Calculated properties

formula	symmetry	system	functional	result	measured
GaCd$_2$AgS$_4$	Pmn2$_1$, #31	-	PET-OMAD-S+D3(BJ) (machine-learned potential)	volume per atom 22.1 Å³/atom	volume = 23.30 Å³/atom (293 K, diffraction)
CH3N3O2Se	P-1	on the lattice of CH3N3O2S	TM	average electron effective mass 3.51 m_e	-
Al$_8$Au	I4/mmm, #139	-	r2SCAN	volume per atom 15.9 Å³/atom	-
GaMo$_2$C MAX phase	P6$_3$/mmc, #194	-	PET-MAD-S 1.6 (machine-learned potential)	volume per atom 13.3 Å³/atom	-